First-principles data

crystal	symmetry	case	functional	remark	result	experiment
SrCu4O3	P-1	-	r2SCAN meta-GGA	-	atomic volume 14 Å3/atom	-
TaMn2Fe6	I4_1/amd	u: 5.0, double counting: fixed, bands: r2scan, kelvin: 600	r2SCAN+DMFT at 600 K with U = 5 eV and a fixed double counting, paramagnetic	-	DMFT bandgap E_g in the PM phase 0.0 eV; largest dynamically screened local magnetic moment along a single axis in the paramagnetic phase (DMFT) 3.11 μ_B; largest instantaneous local magnetic moment along one axis from DMFT 3.41 μ_B	-
Ba2Ti5O9	Pmm2	-	r2SCAN+U	-	net magnetic moment μ 0.0 Bohr magnetons per atom	-
Ru2VO6	P2_1	-	r2SCAN+U	-	density 6.31 g/cm3; E_hull (compound itself excluded from the hull) 10 meV per atom	-
DyMo4Fe8	I4/mmm	(101) surface plane	r2SCAN meta-GGA	-	surface formation energy 2.5 J m-2	-
Nb2VSe8S	P2_1/m	-	r2SCAN+D4	-	heat of formation -0.8 eV per atom	-
MgTiTe	P4/nmm	-	r2SCAN+rVV10	-	heat of formation -0.5 eV per atom	-
alpha-HgCrO4	-	-	HSE06 hybrid DFT	-	calculated minimum vertical gap between the valence and conduction bands 3.00 eV; calculated band gap in the presence of spin-orbit coupling 2.94 eV	-
Si4B5	C2	-	the learned potential PET-MAD, at its own relaxed structure and not DFT's	-	MLIP-relaxed volume 12.88 Å3/atom; MLIP formation energy (MLIP-relaxed structures) 0.088 eV per atom; energy relative to competing phases from a machine-learning potential at its own optimized geometries 119 meV per atom	-
Ti5Co2ZnC5	P4/mmm	-	GGA-PBEsol	-	calculated band gap 0.0 eV	-
Li2AuF6	P4_2/mnm	-	r2SCAN meta-GGA	-	K_0 48 GPa	-
VW4Si3	I4/mcm	-	r2SCAN meta-GGA	-	relative surplus of electronic states immediately below the Fermi energy over those immediately above 12 %; lesser of the two DOS values on either side of the Fermi level 0.41 per eV per atom	-
PmS2	P2_1/c	-	G0W0@r2SCAN	4f levels left out	smallest direct quasiparticle gap from G0W0 on top of r2SCAN 2.15 eV; energy of the minimum direct gap above E_g in r²SCAN-based G₀W₀ 0.74 eV	-
SrCaCrTiO6	P42/n	-	r2SCAN+U	-	calculated minimum vertical gap between the valence and conduction bands 0.57 eV	-
VSi2	Cmcm	-	r2SCAN meta-GGA	-	atomic volume 13 Å3/atom	VSi2 (P6422): volume 12.82 Å³/atom (diffraction)
CmCo3B2	P6/mmm	-	r2SCAN meta-GGA	-	rigidity modulus 129 GPa; Young's modulus (Y) 320 GPa	-
K3SrF5	P2_1/c	-	r2SCAN meta-GGA	-	net magnetic moment μ 0.0 Bohr magnetons per atom	-
FeOBr	Pca2_1	-	r2SCAN+U+rVV10	-	maximum on-site magnetic moment 3.71 μ_B; net magnetization 0.00 T; E(lowest non-FM order) − E(FM) -197 meV per magnetic atom	-
Cu3Cr2F17	C2/m	-	r2SCAN+rVV10	-	net magnetic moment μ 0.0 Bohr magnetons per atom	-
ZrZnBi2	I4/mcm	-	r2SCAN+rVV10	-	atomic volume 24 Å3/atom	-
Fe8Rh3Pd	Immm	double counting: fixed, bands: r2scan, kelvin: 600	r2SCAN+DMFT at 600 K with a fixed double counting, paramagnetic	-	DMFT bandgap E_g in the PM phase 0.0 eV; largest dynamically screened local magnetic moment along a single axis in the paramagnetic phase (DMFT) 2.60 μ_B; largest instantaneous local magnetic moment along one axis from DMFT 2.80 μ_B	-
TiNb3Te6	P6322	-	r2SCAN meta-GGA	-	maximum on-site magnetic moment 1.10 μ_B; net magnetization 0.05 T; absolute DOS spin polarization at E_F 68 %; E(lowest non-FM order) − E(FM) 15 meV per magnetic atom	-
rock-salt LaP	Fm-3m	no spin	r2SCAN meta-GGA	-	atomic volume 28 Å3/atom	LaP (Fm-3m): volume 27.18 Å³/atom (diffraction)
Sr2(C2O4)(O2)	Cmmm	-	r2SCAN meta-GGA	-	atomic volume 15 Å3/atom	Sr2(C2O4)(O2) (Pnma): volume 12.95 Å³/atom (diffraction)
Na4CaCd3Zr2O10	P-1	-	G0W0 with the Bethe-Salpeter equation (from r2SCAN)	-	energy of the lowest-lying direct excitonic state at the G₀W₀+BSE level 4.36 eV	-
LiPaUO6	Pbcn	-	r2SCAN meta-GGA	-	net magnetic moment μ 0.0 Bohr magnetons per atom	-
YB	Cmcm	-	r2SCAN meta-GGA	-	heat of formation -0.4 eV per atom	-
Y2PdGe3	P6/mmm	-	r2SCAN meta-GGA	-	atomic volume 21 Å3/atom	-
Ni3MoO6	P-3m1	-	r2SCAN+U	-	calculated minimum vertical gap between the valence and conduction bands 1.88 eV	-
VCrGaN	Pnma	(102) surface plane	r2SCAN meta-GGA	-	surface formation energy 1.7 J m-2	-
CoGeNS2	Pnma	-	r2SCAN+rVV10	-	heat of formation -0.3 eV per atom	-
Sn3O2	P2	-	r2SCAN+rVV10	-	net magnetic moment μ 0.0 Bohr magnetons per atom	-